germania (GeO2) in C2221 by DFT-PBE => density 3.405 g/cm3, average nearest-neighbour interatomic distance 1.755 angstrom, unit-cell parameter a 5.105 angstrom, lattice constant b 9.148 angstrom, lattice constant c 8.741 angstrom, average distance from the Ge site to its 4 nearest neighbors 1.762 angstrom; vs expt.: GeO2 (α): density 6.239 g/cm³
indium titanium oxide (InTiO3) in Pm-3m by DFT-PBE => density 5.813 g/cm3, average nearest-neighbour interatomic distance 2.122 angstrom, unit-cell parameter a 3.919 angstrom, average distance from the In site to its 12 nearest neighbors 2.771 angstrom
titanium chromium nitride (TiCrN2) in Imma by DFT-PBEsol => density 5.968 g/cm3, average nearest-neighbour interatomic distance 2.061 angstrom, unit-cell parameter a 5.914 angstrom, lattice constant b 8.290 angstrom, lattice constant c 5.805 angstrom
yttrium dialuminide (YAl2) in Fd-3m by DFT-r2SCAN => density 3.917 g/cm3, average nearest-neighbour interatomic distance 2.937 angstrom, unit-cell parameter a 7.854 angstrom, average distance from the Y site to its 16 nearest neighbors 3.292 angstrom; vs expt.: density 3.933 g/cm³ (X-ray density), a = 7.863 Å (powder XRD)
tantalum hafnium platinum telluride (TaHfPt2Te8) in P2/m by DFT-PBEsol => density 9.164 g/cm3, average nearest-neighbour interatomic distance 2.735 angstrom, unit-cell parameter a 5.980 angstrom, lattice constant b 7.856 angstrom, lattice constant c 6.829 angstrom, β (conventional cell) 90.44 deg
gold gallium telluride (AuGaTe2) in I41/amd by DFT-PBE => density 8.692 g/cm3, average nearest-neighbour interatomic distance 2.909 angstrom
Al2O3 in R-3 by DFT-PBEsol => density 3.763 g/cm3, average nearest-neighbour interatomic distance 1.854 angstrom, unit-cell parameter a 4.816 angstrom, lattice constant c 13.44 angstrom, minimum nearest-neighbour distance for Al 1.837 angstrom; vs expt.: Al2O3 (hexagonal, R-3c): density 4 g/cm³
cadmium zinc gallium oxide (CdZnGa4O8) in F-43m, +3% uniaxial strain along [001] by DFT-PBEsol => density 6.298 g/cm3, average nearest-neighbour interatomic distance 2.001 angstrom, minimum distance from Ga to its nearest neighbors 1.978 angstrom, longest Ga–X distance (X = first-shell neighbor) 2.070 angstrom, mean ε_trans -1.159 %
ZrSiC2 in Cm by DFT-PBEsol => density 4.541 g/cm3, average nearest-neighbour interatomic distance 1.978 angstrom, unit-cell parameter a 14.75 angstrom, lattice constant b 3.284 angstrom, lattice constant c 6.659 angstrom, β (conventional cell) 102.9 deg
copper bismuth oxide (CuBi2O6) in P42/mnm by DFT-r2SCAN => density 8.372 g/cm3, average nearest-neighbour interatomic distance 2.050 angstrom, unit-cell parameter a 4.808 angstrom, lattice constant c 9.912 angstrom, average distance from the Cu site to its 6 nearest neighbors 2.038 angstrom
HfZr2GeO8 in P-4m2 by DFT-PBE => density 6.903 g/cm3, average nearest-neighbour interatomic distance 2.018 angstrom, unit-cell parameter a 3.549 angstrom, lattice constant c 10.73 angstrom, average distance from the Ge site to its 4 nearest neighbors 1.979 angstrom
CaPbZrTiO6 in Aem2 by DFT-PBEsol => density 6.119 g/cm3, average nearest-neighbour interatomic distance 2.022 angstrom, unit-cell parameter a 7.939 angstrom, lattice constant b 7.899 angstrom, lattice constant c 8.350 angstrom